* Ag2CdSnTe3S (P1): hybrid DFT (HSE06) theoretical direct gap Eg^dir 0.90 eV
* Ca2GaGeN (P2_1/m): DFT (r2SCAN) K0 61 GPa
* Sn (Pm-3m), no spin: r²SCAN+rVV10 volume 28 A^3/atom; vs expt.: Sn (I41/amd): volume = 27.05 Å³/atom (diffraction)
* iron thorium nitride FeTh2N3 (Immm): DFT (r2SCAN) total magnetic moment per atom 0.0 μB per atom
* LaNi4Si (Cmmm): DFT (r2SCAN) volume 14 A^3/atom
* magnesium palladium telluride MgPdTe (F-43m): the relaxation of a second structure type (r²SCAN) DFT-calculated bandgap Eg of the PbFCl-type polymorph 0.00 eV
* titanium germanide Ti3Ge (I-4): DFT (r2SCAN) K0 127 GPa
* gadolinium copper oxide GdCuO3 (R-3c): r²SCAN+U magnetic polarization J 0.00 T, energetic preference for ferromagnetism over the lowest-lying alternative ordering -114 meV per magnetic atom
* titanium tin oxide Ti5Sn3O (P6_3/mcm): DFT (r2SCAN) formation enthalpy -0.9 eV/atom
* intermetallic CaIn3 (Pm-3m): DFT (r2SCAN) density 6.22 g/cm^3, formation energy with respect to competing phases 31 meV per atom, E_coh per atom 2.73 eV/atom, density of states at the Fermi level 0.40 per eV per atom
* intermetallic Ni3Rh4 (I4/mmm): DFT (r2SCAN) G-modulus 116 GPa, modulus of elasticity in tension 296 GPa
* CuCrSnSe4 (Imma): DFT (r2SCAN) density 5.91 g/cm^3, formation energy with respect to competing phases -18 meV per atom, E_coh per atom 3.53 eV/atom; vs expt.: CuCrSnSe4 (cubic, Fd-3m): density = 6.01 g/cm³ (X-ray density from lattice parameter)
* barium titanium oxide Ba3Ti2O7 (Fmm2): DD-r²SCANH with spin-orbit coupling difference between the lowest direct and fundamental band gaps (E_dir − Eg) in DD-r2SCANH 0.12 eV
* Co3Ga2 (P4/mmm): r²SCAN+rVV10 formation enthalpy -0.1 eV/atom
* ordered GaSb0.25As0.75 (P-43m): r²SCAN+rVV10 volume 24 A^3/atom
* copper nickel oxide CuNi3O4 (Cmmm): spin-polarised G₀W₀@HSE06 (with r²SCAN+U's spin-orbit coupling added) exchange splitting of the conduction band minimum from G0W0 on top of HSE06 including spin-orbit coupling 0.00 eV, HSE06+G0W0 band gap with spin-orbit coupling 3.60 eV
* iron boride Fe2B7 (Pbam): PBEsol+DMFT at 600 K with a fixed double counting magnetic-ion share of the DMFT DOS at the gap edge where that share is smaller (0 if gapless or if a wide band sets the gap) 0.00 %, mean long-time local moment on iron in dynamical mean-field theory 0.35 Bohr magnetons
* intermetallic CaRu2Ga3 (Cmcm): DFT (r2SCAN) energy release (−ΔE) on reactive uptake of N2 3.13 eV per molecule, first-step gravimetric N2 capacity 0.9 %
* KSbS2 (C2/c), (22-1)-oriented surface: r²SCAN+rVV10 surface energy per unit area 0.3 J/m2
* gadolinium nickel telluride Gd6NiTe2 (P-62m): DFT (r2SCAN) largest atomic magnetic moment 7.48 Bohr magnetons, magnetic polarization J 2.25 T, abs(P(EF)) 12 %, energetic preference for ferromagnetism over the lowest-lying alternative ordering 31 meV per magnetic atom
* nickel chromium sulfide Ni2CrS4 (Imma): PBEsol+DMFT at 600 K with a fixed double counting, paramagnetic paramagnetic DMFT band gap 0.0 eV, largest unscreened (instantaneous) local moment along one axis within DMFT 3.16 Bohr magnetons, largest persistent on-site moment along one axis in the paramagnetic DMFT solution 2.86 Bohr magnetons
* HfSbTe (Immm): hybrid DFT (HSE06) volume 25 A^3/atom
* titanium iron germanide TiFe6Ge6 (P6/mmm): DFT (r2SCAN) density 7.70 g/cm^3, formation energy with respect to competing phases 7 meV per atom, E_coh per atom 4.45 eV/atom, density of states at the Fermi level 0.16 per eV per atom
* ZrSnO4 (Cmmm): AFQMC on cohesion (against r²SCAN) ΔE_coh (AFQMC − DFT) 0.11 eV/atom